Computed values

Formula; Symmetry; Case; experimental value; Method; Result
S; P3221, no. 154; at a pressure of 1 GPa; S (α, orthorhombic, Fddd) at ambient pressure: density 2 g/cm³; PBE+D3(BJ); "cell length a 4.139 Å; cell parameter along the c axis 4.438 Å; D_calc 2.426 g/cc; mean nearest-neighbor separation 2.088 Å; mean distance between the sulfur site and the 6 closest atoms 2.900 Å"
Ga1 O6 Pb2 Sb1; P4/mmm, no. 123; uniaxial strain ε = +1.5% along [110]; -; PBEsol; "cell length a 3.979 Å; cell parameter along the c axis 7.972 Å; D_calc 9.238 g/cc; mean nearest-neighbor separation 2.114 Å; minimum first-shell coordination distance d_min of Ga 1.989 Å; longest center-to-vertex distance in the Ga coordination polyhedron 2.023 Å"
Bi1 Sb1 Te3; -; 2D sheet; -; LDA; "cell length a 4.254 Å; unit-cell edge length b 7.389 Å; mean nearest-neighbor separation 3.002 Å; thickness between the outermost atoms 7.422 Å; minimum first-shell coordination distance d_min of Te 2.942 Å; longest center-to-vertex distance in the Te coordination polyhedron 3.182 Å"
ordered CsPbCl1.5Br1.5; Pmmm, no. 47; uniaxial strain ε = +0.8% along [010]; -; PBEsol; "cell length a 5.584 Å; unit-cell edge length b 5.942 Å; cell parameter along the c axis 11.50 Å; D_calc 4.467 g/cc; mean nearest-neighbor separation 3.087 Å; minimum first-shell coordination distance d_min of Cl 2.788 Å"
O3 Pb1 Zr1; P4mm, no. 99; -; O3 Pb1 Zr1 (Pbam): density 8.3 g/cm³; r2SCAN; "cell length a 4.134 Å; cell parameter along the c axis 4.281 Å; D_calc 7.863 g/cc; mean nearest-neighbor separation 2.135 Å"
ordered Na0.5Li0.5TiO2; C2/m, no. 12; -1% isotropic strain within the (001) plane; -; PBEsol; "cell length a 10.50 Å; unit-cell edge length b 2.891 Å; cell parameter along the c axis 5.095 Å; D_calc 4.120 g/cc; mean nearest-neighbor separation 2.067 Å; minimum first-shell coordination distance d_min of O 2.021 Å"
ordered Mg0.5Zn0.5O; P3m1, no. 156; P3m1-type order, 33% pairs of dissimilar atoms; -; PBE; "cell length a 3.298 Å; cell parameter along the c axis 15.64 Å; D_calc 4.113 g/cc; mean nearest-neighbor separation 1.996 Å"
GaB5N4As2; P3m1; at 4 GPa; -; rev-vdW-DF2; "cell length a 2.564 Å; cell parameter along the c axis 22.43 Å; D_calc 4.288 g/cc; mean nearest-neighbor separation 1.744 Å; minimum first-shell coordination distance d_min of As 2.235 Å; longest center-to-vertex distance in the As coordination polyhedron 2.564 Å"
N5 Ti1 W4; I4/m, no. 87; at a pressure of 3 GPa; -; PBEsol; "cell length a 6.785 Å; cell parameter along the c axis 4.324 Å; D_calc 14.23 g/cc; mean nearest-neighbor separation 2.087 Å; mean distance between the titanium site and the 6 closest atoms 2.097 Å"
ordered Co2Hf0.5Zr0.5Si2; C2/m, no. 12; -1.6% isotropic strain within the (001) plane; -; PBEsol; "cell length a 10.11 Å; unit-cell edge length b 3.645 Å; cell parameter along the c axis 7.481 Å; D_calc 7.958 g/cc; mean nearest-neighbor separation 2.328 Å; minimum first-shell coordination distance d_min of Hf 2.836 Å"
Ca3AuN; Pm-3m; -; a = 4.822 Å (diffraction); PBEsol; "cell length a 4.771 Å; D_calc 5.063 g/cc; mean nearest-neighbor separation 2.583 Å"
cubic PbTiO3; -; at a pressure of 12 GPa; "PbTiO3 (P4mm) at ambient pressure: density 7.9 g/cm³ (single crystal); PbTiO3 (cubic perovskite, Pm-3m) at ambient pressure: a = 3.96 Å"; PBE; "cell length a 3.888 Å; D_calc 8.564 g/cc; mean nearest-neighbor separation 2.105 Å; minimum first-shell coordination distance d_min of Pb 2.749 Å; longest center-to-vertex distance in the Pb coordination polyhedron 2.749 Å; (V − V0)/V0 -5.896 %"
C9 Si3 Sn4; P3m1, no. 156; at a pressure of 6 GPa; -; rVV10; "cell length a 2.948 Å; cell parameter along the c axis 26.59 Å; D_calc 5.537 g/cc; mean nearest-neighbor separation 1.865 Å; minimum first-shell coordination distance d_min of C 1.540 Å; longest center-to-vertex distance in the C coordination polyhedron 2.196 Å"
Zr2TiSiO8; Cmmm; -1% uniaxial strain along [100]; -; PBE; "cell length a 6.491 Å; unit-cell edge length b 6.646 Å; cell parameter along the c axis 6.171 Å; D_calc 4.820 g/cc; mean nearest-neighbor separation 1.896 Å; minimum first-shell coordination distance d_min of Si 1.807 Å"
Pb4SnSe5; I4/mmm; +0.8% biaxial strain in the (001) plane; -; PBEsol; "cell length a 4.327 Å; cell parameter along the c axis 30.32 Å; D_calc 7.852 g/cc; mean nearest-neighbor separation 3.014 Å; minimum first-shell coordination distance d_min of Se 2.972 Å; longest center-to-vertex distance in the Se coordination polyhedron 3.077 Å"
BaZnF4; R-3m; -; -; PBEsol; "cell length a 4.134 Å; cell parameter along the c axis 18.03 Å; D_calc 5.203 g/cc; mean nearest-neighbor separation 2.220 Å; minimum first-shell coordination distance d_min of Ba 2.574 Å; longest center-to-vertex distance in the Ba coordination polyhedron 2.603 Å"
Cr1 In1 O3; R3c, no. 161; -2% isotropic strain within the (11-20) plane; -; PBE; "cell length a 5.251 Å; cell parameter along the c axis 13.60 Å; D_calc 6.474 g/cc; mean nearest-neighbor separation 2.003 Å; minimum first-shell coordination distance d_min of Cr 1.965 Å; longest center-to-vertex distance in the Cr coordination polyhedron 2.053 Å"
Cu1 Mn1 P1; P-62m, no. 189; -; -; PBEsol; "cell length a 5.967 Å; cell parameter along the c axis 3.314 Å; D_calc 7.287 g/cc; mean nearest-neighbor separation 2.264 Å"
Pt1 S4 Sn1; Imma, no. 74; -; -; PBEsol; "cell length a 7.107 Å; unit-cell edge length b 7.314 Å; cell parameter along the c axis 10.10 Å; D_calc 5.591 g/cc; mean nearest-neighbor separation 2.411 Å; minimum first-shell coordination distance d_min of Sn 2.552 Å"
Zr3Mo4Mn6B; P63/mmc; -; -; PBE; "cell length a 8.088 Å; cell parameter along the c axis 7.727 Å"
In1 N1; -; +1.5% isotropic strain within the (0001) plane; unstrained In1 N1 (wurtzite, P63mc): a = 3.54, c = 5.74 Å, density 6.88 g/cm³ (300 K); PBEsol; "cell length a 3.592 Å; cell parameter along the c axis 5.647 Å; D_calc 6.781 g/cc; mean nearest-neighbor separation 2.173 Å; minimum first-shell coordination distance d_min of In 2.173 Å; longest center-to-vertex distance in the In coordination polyhedron 2.173 Å"
C1 Li4 Sr1 Te1; R3m, no. 160; at a pressure of 9 GPa; -; PBE; "cell length a 4.003 Å; cell parameter along the c axis 22.66 Å; D_calc 4.040 g/cc; mean nearest-neighbor separation 2.326 Å; minimum first-shell coordination distance d_min of Sr 2.597 Å; longest center-to-vertex distance in the Sr coordination polyhedron 3.244 Å"
As1 Ta1; P-6m2, no. 187; +3% isotropic strain within the (0001) plane; -; PBE; "cell length a 3.519 Å; cell parameter along the c axis 3.407 Å; D_calc 11.63 g/cc; mean nearest-neighbor separation 2.652 Å; minimum first-shell coordination distance d_min of Ta 2.652 Å; longest center-to-vertex distance in the Ta coordination polyhedron 2.652 Å"
P2 Pd1; C2/c, no. 15; +0.5% isotropic strain within the (001) plane; unstrained P2 Pd1 (NiP2 type, C2/c): density 5.631 g/cm³ (calculated from the unit cell); PBEsol; "cell length a 6.812 Å; unit-cell edge length b 5.875 Å; cell parameter along the c axis 5.844 Å; D_calc 5.656 g/cc; mean nearest-neighbor separation 2.253 Å; minimum first-shell coordination distance d_min of Pd 2.331 Å"